First-principles data

Calculations on anatase-type tantalum oxynitride with DFT-HSE06 yield a calculated band gap of 2.64 eV. Measurements on TaON (P21/c) find a band gap of 2.5 eV.
With r2SCAN+U, we obtain for orthorhombic bismuth manganite [Pnma, orthorhombic] a calculated band gap of 0.41 eV. As measured, BiMnO3 (monoclinic distorted perovskite, C2/c) has a band gap of 0.9 eV (powder, soft X-ray emission and absorption).
Calculations on P8Se12 [P-1] with r2SCAN+D4 yield a calculated band gap of 1.36 eV.
Calculations on rhombohedral CsPt2O3 [R-3m, rhombohedral] with DFT-HSE06 yield a calculated band gap of 2.16 eV.
With DFT-HSE06, we obtain for orthorhombic FrCsSe2 [Imm2, orthorhombic] a calculated band gap of 2.15 eV.
With DFT-PBE, we obtain for hexagonal La3Y3ScPd3 [P63mc, hexagonal] a calculated band gap of 0.00 eV.
Calculations on trigonal BaZnS2 [P3m1, trigonal] with DD-r2SCANH with spin-orbit coupling yield a calculated band gap of 3.01 eV.
With DFT-HSE06, we obtain for Cs4CuAuSb2 [C2/m] a calculated band gap of 1.73 eV.
With DFT-r2SCAN, we obtain for CaGdB8 [Cmmm] a calculated band gap of 0.00 eV.
Calculations on rhombohedral K3As7 [R3m, rhombohedral] (start: r²SCAN) with GW (G₀W₀@r2SCAN) yield a calculated band gap of 1.88 eV.
Calculations on monoclinic Ho2(BF4)3F3 [Pc, monoclinic] with DFT-HSE06 (remark: 4f levels left out) yield a calculated band gap of 9.59 eV.
Calculations on cubic Cs2NiI6 [Fm-3m, cubic] with DFT-HSE06 yield a calculated band gap of 0.44 eV.
With DFT-r2SCAN, we obtain for orthorhombic TaNiOs2 [Pnma, orthorhombic] a calculated band gap of 0.00 eV.
With DFT-HSE06, we obtain for hexagonal actinium chloride [P63/m, hexagonal] a calculated band gap of 6.38 eV.
Calculations on monoclinic Fe2OCl4 [C2/m, monoclinic] with DFT-HSE06 yield a calculated band gap of 2.95 eV.
Calculations on Li2CuP [F-43m] with DFT-r2SCAN yield a calculated band gap of 1.46 eV.
Calculations on rhombohedral W6Co6Si [R-3m, rhombohedral] with DFT-r2SCAN yield a calculated band gap of 0.00 eV.
With DD-r2SCANH with spin-orbit coupling, we obtain for Fr2NbOF5 [I4mm] a calculated band gap of 8.81 eV.
With DFT-PBE, we obtain for orthorhombic LiBa2Si3 [Fmmm, orthorhombic] a calculated band gap of 0.00 eV.
Calculations on 2H-LiTaS2 with DFT-HSE06 yield a calculated band gap of 1.26 eV.
Calculations on orthorhombic Ca4AgPSe2 [Cmmm, orthorhombic] with DFT-HSE06 yield a calculated band gap of 1.41 eV.
Calculations on orthorhombic CsCu2I3 [Cmcm, orthorhombic] with DFT-HSE06 yield a calculated band gap of 3.21 eV.
With DFT-HSE06, we obtain for KPO3 [Pnma] a calculated band gap of 6.80 eV.
With DFT-HSE06, we obtain for tetragonal ThHfBr8 [I-4m2, tetragonal] a calculated band gap of 3.54 eV.